Compound & Symmetry & Case & measured & Functional & Remark & Result \\
\hline
monoclinic PtZrTiSe₆ & Cm & - & - & rev-vdW-DF2 & - & average volume per atom 22.8 Å³/atom \\
δ-AuSn & P6₃/mmc & uniaxial strain ε = +1.5% along [0001] & - & TASK & - & D(E) averaged from about 0.2 eV below to about 0.2 eV above EF 0.297 states/eV per atom; mean carrier speed at the Fermi energy 12.99 10⁵ m/s \\
cubic Rb₂PdH₆ & Fm3̄m & +0.5% (001) biaxial strain & - & PBEsol & doubtful & electron effective mass m* 0.71 m0 \\
tetragonal CdZnGeSe₄ & I4̄ & -4.5% (001) biaxial strain & - & HSE06 & - & average volume per atom 24.8 Å³/atom \\
rhombohedral In₄SSe₃Te₂ & R3m & lattice parameters set to Sb₄SSe₃Te₂ values & - & vdW-DF-cx & - & D(E) averaged from about 0.2 eV below to about 0.2 eV above EF 0.210 states/eV per atom \\
SnMoS₄ & - & 2D sheet & - & HSE06 & - & E_vac − E_VBM 6.04 eV \\
trigonal Ga₂Al₄N₃As₃ & P3m1 & uniaxial strain ε = +0.8% along [11̄00] & - & LDA & - & calculated E_gap 0.00 eV \\
rhombohedral Lu₄Sb₂BiAs & R3m & R3m ordering, 30% unlike pairs & - & N12 & doubtful: it includes the strain energy of another functional's geometry & formation energy per atom -0.91 eV per atom \\
trigonal Ti₃Pt₂NiSi₃ & P3m1 & uniaxially strained by +2% along [112̄0], zero transverse strain & - & B3PW91 & - & calculated minimum direct band gap 2.214 eV \\
Au4Zn2Al & I4/mmm & +2.4% biaxial strain in the (001) plane & - & PBEsol & doubtful & elastic strain energy 2.562 meV/atom \\
C14 TaCo2 & P63/mmc & +3.6% biaxial strain in the (10-10) plane & - & EAM (force field) & - & elastic strain energy 27.87 meV/atom; average in-plane stress (tensile positive) 9.038 GPa \\
LaTaN2O & Fmmm & +1.5% biaxial strain in the (100) plane & - & HSE06 & - & largest O–ligand distance in the first coordination shell 2.018 Å; (100) out-of-plane strain -0.828 % \\
HgTe & P63/mmc & at 1 GPa & - & optPBE-vdW & - & D(E) averaged from about 0.2 eV below to about 0.2 eV above EF 0.618 states/eV per atom \\
tetragonal CoCuAl₂ & P4/mmm & lattice parameters set to RuCuAl₂ values & - & r2SCAN & - & lowest optical-branch frequency at the BZ center (negative for an imaginary mode) 146.4 cm^-1 \\
monoclinic Cs₂Sn₂O₅ & C2/m & - & - & mBJ & - & electron effective mass m* 0.47 m0 \\
monoclinic CoPd₃In₂ & Cm & - & - & PBEsol & - & net magnetic moment μ 0.24 Bohr magnetons per atom \\
rhombohedral PbZrN₂ & R3̄m & - & - & HSE06 & - & calculated E_gap 0.58 eV \\
trigonal Sn₆GePb₅ & P3m1 & - & - & PBEsol & - & calculated E_gap 0.00 eV \\
trigonal NiTl₂F₆ & P3̄m1 & - & - & PBEsol & - & average volume per atom 14.4 Å³/atom \\
rhombohedral BiY₂FeO₆ & R3 & - & - & r2SCAN & not the ground state & C33 139.6 GPa; C44 52.90 GPa; highest spin moment of any atom 4.003 Bohr magnetons; ν (Hill average) 0.340; polycrystalline longitudinal elastic wave velocity vl 5.641 km/s; polycrystalline shear wave velocity 2.776 km/s \\
Ba3Sr2CaPd3Ag3 & C2 & +2% biaxial strain in the (100) plane, other dimensions held & - & HSE06 & - & calculated E_gap 0.00 eV \\
monoclinic Mo₄Rh₈Co₃Ru & Cm & - & - & HSE06 & - & calculated E_gap 0.00 eV \\
SnGe2Si2 & Imm2 & - & - & SevenNet-0 (machine-learned potential) & - & formation energy per atom 0.06 eV per atom \\
trigonal Hf₂TiSe₃Te₃ & P3m1 & - & - & HSE06 & doubtful: it includes the strain energy of another functional's geometry & formation energy per atom -1.21 eV per atom \\
monoclinic SrCaAg₂O₄ & C2/c & - & - & r2SCAN & - & calculated E_gap 0.45 eV \\
triclinic C₁₄H₄Cl₆N₄ & P1̄ & - & - & PET-MAD-S 1.6+D3(BJ) (machine-learned potential) & - & G_VRH 6.52 GPa; polycrystalline Young's modulus (Hill) 16.36 GPa; ν (Hill average) 0.255 \\
cubic InSnBi & P4̄3m & - & - & PBEsol & - & average volume per atom 31.1 Å³/atom \\
monoclinic In₃Ga₃AsP₅ & Pm & - & - & PET-MAD-S 1.6 (machine-learned potential) & - & average volume per atom 24.5 Å³/atom \\
orthorhombic Mg₂PdO₃ & Immm & - & - & r2SCAN & - & average volume per atom 10.1 Å³/atom \\
rutile tin dioxide & P4₂/mnm & -0.75% (100) biaxial strain & unstrained SnO2 (P42/mnm): volume = 11.92 Å³/atom (diffraction) & LDA & - & average volume per atom 12.1 Å³/atom \\
rock salt plutonium monoantimonide & - & +1.5% (001) biaxial strain & unstrained PuSb (Fm-3m): saturation moment per atom = 0.34 μB (single crystal, 5 K, SQUID magnetization) & PBEsol+SOC & - & net magnetic moment μ 2.34 Bohr magnetons per atom \\
monoclinic C₄O₆ & P2₁/c & - & - & HSE06+BSE & - & lowest direct exciton binding energy 1.748 eV; lowest bright exciton energy 3.154 eV; E_onset (α = 10 μm⁻¹) 3.032 eV; reflectivity at 589 nm 8.146 %; refractive index at a wavelength of 589 nm 1.799 \\